{"formula": "K2Zn3SnP4", "sg": "#21", "xc": "r2SCAN+rVV10", "bulk modulus B_0 [GPa]": 37}
{"formula": "InSiSb", "sg": "#44", "xc": "r2SCAN+rVV10", "bulk modulus B_0 [GPa]": 56}
{"formula": "Bi2MnScO6", "sg": "#15", "xc": "DFT (r2SCAN)", "formation energy [eV per atom]": -2.10}
{"formula": "Co3B", "sg": "#82", "xc": "DFT (r2SCAN)", "V/N [Å^3/atom]": 9.2, "experimental value": "Co3B (Pnma): volume = 9.54 Å³/atom (diffraction)"}
{"formula": "chalcopyrite AgGaSe2", "xc": "r2SCAN with independent particles and HSE06's gap, where absorption reaches 1 per μm", "photon energy at α = 1 × 10⁴ cm⁻¹ [eV]": 1.53}
{"formula": "TaNi2Rh", "sg": "#139", "xc": "r2SCAN+rVV10", "V/N [Å^3/atom]": 12.8}
{"formula": "Zn2Ge3O8", "sg": "#186", "xc": "r2SCAN+U", "r2SCAN+U phonon thermal conductivity in the a direction at 300 K from Boltzmann transport theory [W m-1 K-1]": 12.39, "lattice thermal conductivity along the b axis at 300 K (BTE, r2SCAN+U) [W m-1 K-1]": 12.39, "r²SCAN+U Boltzmann transport lattice thermal conductivity κ_lat along [001] at 300 K [W m-1 K-1]": 7.99, "r2SCAN+U Boltzmann-transport lattice thermal conductivity κ_l along the highest-κ direction at 300 K [W m-1 K-1]": 12.39, "thermal-conductivity-weighted median phonon mean free path Λ_50 at 300 K (Boltzmann transport, r2SCAN with Hubbard U) [nm]": 56.1, "κ_l,avg (300 K, isotopically pure, BTE, r²SCAN+U) [W m-1 K-1]": 11.13}
{"formula": "AgIn3As2Se2", "sg": "P-4m2", "xc": "hybrid DFT (HSE06)", "calculated smallest direct band-gap energy E_g,dir [eV]": 0.49}